r²SCAN gives orthorhombic TiMnCo (Imma) a magnetic moment at the Ti site of -1.04 Bohr magnetons, a magnetic moment at the Mn site of 2.98 Bohr magnetons and a magnetic moment at the Co site of 1.56 Bohr magnetons.
r²SCAN+rVV10 gives triclinic C₈H₁₂FNO₄S (P1̄) a shear modulus of 5.5 GPa, a modulus of elasticity in tension of 14.6 GPa, a ν of 0.32, a volumetric mass density of 1.65 g/cm³, a hydrostatic bulk modulus of 12.5 GPa and a Ranganathan–Ostoja-Starzewski anisotropy index of 2.8.
r²SCAN+rVV10 gives rhombohedral BaRh₂Sb (R3̄m) an average Bader volume per Ba atom of 27.6 Å^3, an average Bader volume per Rh atom of 22.1 Å^3 and an average Bader volume per Sb atom of 25.3 Å^3.
r²SCAN gives orthorhombic Ti₂Cu₂Zn (Cmmm) a C11 of 234 GPa, a C12 of 94.7 GPa, a C13 of 97.4 GPa, a C22 of 254 GPa, a C23 of 72.3 GPa and a C33 of 190 GPa.
HSE06 gives triclinic Sr₂RhRuO₈ (P1) a magnitude of the largest Rh magnetic moment within atomic spheres of 0.87 Bohr magnetons, a magnitude of the largest Ru magnetic moment within atomic spheres of 0.41 Bohr magnetons and a magnitude of the largest O magnetic moment within atomic spheres of 0.38 Bohr magnetons.
r²SCAN predicts that hexagonal Sc₃RhIr₂Sn₃ (P6̄2m) has an E_form of -0.90 eV per atom.
r²SCAN predicts that orthorhombic CN (Pnnm) has a bulk elastic modulus of 361 GPa. As measured, it has a bulk modulus of 365 GPa (single crystal, single-crystal XRD on decompression).
r²SCAN gives triclinic Sc₁₁Nb₃O₂₄ (P1) an electron effective mass m* of 13.00 m_0.
r²SCAN gives tetragonal Mg₃NbIr₄ (P4/mmm) (remark: metallic, and in good metals electrons carry most of the heat) an electronic thermal conductivity κ_e at 300 K estimated using the Wiedemann-Franz law of 150 W/(m K), a Pugh's ductility index (B/G) of 1.91, a compressional wave velocity of 4.98 km/s, a shear wave velocity of 2.77 km/s, an average sound velocity of 3.08 km/s, a θ_Debye of 372 K and a theoretical minimum κ_L of 0.96 W/(m K).
HSE06 predicts that LiTaN2 (C2/c) has a computed bandgap energy of 1.72 eV.
r²SCAN gives orthorhombic La₃Pt₂Ga₃ (Cmcm) an imaginary part of the interband dielectric function at 0.5 eV of 71, an imaginary part of the interband dielectric function at 0.75 eV of 50, an imaginary part of the interband dielectric function at 1 eV of 38, an imaginary part of the interband dielectric function at 1.25 eV of 27, an imaginary part of the interband dielectric function at 1.5 eV of 21 and an imaginary part of the interband dielectric function at 2 eV of 12.
r²SCAN gives monoclinic OsSbTe (P2₁/c) a C44 of 86.0 GPa, a C55 of 74.2 GPa, a C66 of 104 GPa, a C15 of 11.2 GPa, a C25 of -16.6 GPa and a C35 of -16.7 GPa.
r²SCAN gives V5Ge2As (I4/mcm) an optical reflectivity R at 450 nm of 51 %, an optical reflectivity R at 550 nm of 53 %, an optical reflectivity R at 633 nm of 54 % and an optical reflectivity R at 650 nm of 54 %.
r²SCAN+rVV10 gives triclinic CsPb₂AlCl₈ (P1̄) an average partial charge on cesium by Bader partitioning of 0.89 e, an average partial charge on lead by Bader partitioning of 1.34 e, an average partial charge on aluminum by Bader partitioning of 2.47 e and an average partial charge on chlorine by Bader partitioning of -0.76 e.
r²SCAN gives monoclinic KBiIF₃ (C2/m) an effective hole mass parallel to b of 0.39 m_0 and a hole effective mass along a of 1.8 m_0.
r²SCAN+rVV10 gives ZnIn2Te3S (P1) a bulk elastic modulus of 33 GPa.